At the r²SCAN level, ZrMg6CaB4 (P3m1) shows a mean atomic volume of 16.9 Å³ per atom.
Experiment gives InSb2Se4Br (C2/m) a volume of 27.35 Å³/atom (293 K, diffraction). According to HSE06+D3, InSb2Se4Br (C2/m) has a mean atomic volume of 26.1 Å³ per atom.
According to r²SCAN+U, LiZnCoF6 (P42nm) has a mean atomic volume of 10.8 Å³ per atom.
According to PBEsol, Cu3S2 (P-42_1m) has a mean atomic volume of 14.9 Å³ per atom.
According to HSE06, CuSrSb (P6_3/mmc) has a mean atomic volume of 26.3 Å³ per atom.
According to r²SCAN, CdSrNa2Sb2 (Pmc2_1) has a mean atomic volume of 29.6 Å³ per atom.
When NH4Br (P4/nmm) is measured, the volume is 11.70 Å³/atom (diffraction). According to r²SCAN+rVV10, γ-NH4Br has a mean atomic volume of 10.7 Å³ per atom.
According to PBEsol, Pd2LuGe2 (I4/mmm) has a mean atomic volume of 17.4 Å³ per atom.
At the r²SCAN level, Al2GaY5Si7 (I4_1) shows a mean atomic volume of 19.7 Å³ per atom.
In the lab, TiCl3 (P63/mcm) shows a volume of 24.77 Å³/atom (diffraction). At the rev-vdW-DF2 level, β-TiCl3 shows a mean atomic volume of 23.6 Å³ per atom.
According to r²SCAN, PdRaO2 (Cmcm) has a mean atomic volume of 20.3 Å³ per atom.
According to PBEsol, BiLi2NaO4 (Cmmm) has a mean atomic volume of 11.2 Å³ per atom.
At the r²SCAN level, La2RhGe3 (P-6m2) shows a mean atomic volume of 23.2 Å³ per atom.
According to r²SCAN, GaRb2Cl7 (P2_1/m) has a mean atomic volume of 31.4 Å³ per atom.
At the r²SCAN level, Zn2Be2P3 (R-3m) shows a mean atomic volume of 16.1 Å³ per atom.
According to r²SCAN, RuBe2Si (I4/mmm) has a mean atomic volume of 10.6 Å³ per atom.